Calculated properties

| Formula | Symmetry | System | Method | Remark | top zone-centre optical mode [cm⁻¹] | experiment |
|---|---|---|---|---|---|---|
| NaCu3O2 | R-3m | - | SevenNet-0 (machine-learned potential) | without LO-TO splitting | 632 | - |
| ordered CdS₀.₅Te₀.₅ | P3m1 | -0.75% biaxial strain in the (0001) plane | DFT-PBEsol | without LO-TO splitting | 262 | - |
| PbZnSe2 | R3m | - | PET-OMat-S (machine-learned potential) | without LO-TO splitting | 188 | - |
| Al₂NP | P3m1 | - | DFT-PBEsol | without LO-TO splitting | 645 | - |
| WSiC2 | P63mc | - | SevenNet-0 (machine-learned potential) | without LO-TO splitting | 786 | - |
| ThGeO₄ | I4₁/amd | - | DFT-r2SCAN | without LO-TO splitting | 827 | - |
| LiPO2 | R-3m | - | DFT-PBE | without LO-TO splitting | 537 | - |
| ordered Ga₀.₅Al₀.₅P | P-4m2 | +1.5% biaxial strain in the (001) plane | MACE-MPA-0 (machine-learned potential) | without LO-TO splitting | 426 | - |
| ordered Mg₀.₅Zn₀.₅Se | R3m | - | DFT-PBEsol | without LO-TO splitting | 294 | - |
| hcp Rh | P6₃/mmc | - | DFT-r2SCAN | without LO-TO splitting | 246 | - |
| ordered Cd₀.₅Hg₀.₅Br₂ | C2/m | - | PBE+D3(BJ) | without LO-TO splitting | 151 | - |
| SrMgO₂ | P4/mmm | - | MACE-MPA-0 (machine-learned potential) | without LO-TO splitting | 454 | - |
| LiCdF3 | Pm-3m | - | PET-MAD-S 1.6 (machine-learned potential) | without LO-TO splitting | 618 | - |
| V₄N | Pm-3m | - | SevenNet-0 (machine-learned potential) | without LO-TO splitting | 529 | - |
| rock-salt TiN | Fm-3m | -3% uniaxial strain along [001] | MEAM (force field) | without LO-TO splitting | 582 | - |
| 1T-HfS₂ | - | +2% uniaxial strain along [1-100], other dimensions held | PBE+D3(BJ) | without LO-TO splitting | 327 | unstrained HfS2 (1T, P-3m1): highest zone-centre phonon = 340.2 cm⁻¹ (300 K, Raman scattering) |
| MgSn₂ZnO₄ | P3m1 | - | SevenNet-l3i5 (machine-learned potential) | without LO-TO splitting | 532 | - |
| CaAg4Cd2Sn | R-3m | - | PET-OMAD-S (machine-learned potential) | without LO-TO splitting | 202 | - |
| Cd₂Ti₂P₃Cl₃ | C2/m | - | PBE+D3(BJ) | without LO-TO splitting | 368 | - |
| Cd₂Ge₂N₃I₃ | R3 | - | SevenNet-0 (machine-learned potential) | without LO-TO splitting | 589 | - |
| marcasite-type FeSe₂ | - | - | WC | without LO-TO splitting | 325 | - |
| perite (PbBiO₂Cl) | - | -3% biaxial strain in the (100) plane | DFT-PBEsol | without LO-TO splitting | 547 | - |
| TaW3 | P2/m | - | EAM (force field) | without LO-TO splitting | 219 | - |
| ordered In₀.₅Ga₀.₅Sb | P3m1 | -3% uniaxial strain along [11-20] | DFT-PBE | without LO-TO splitting | 202 | - |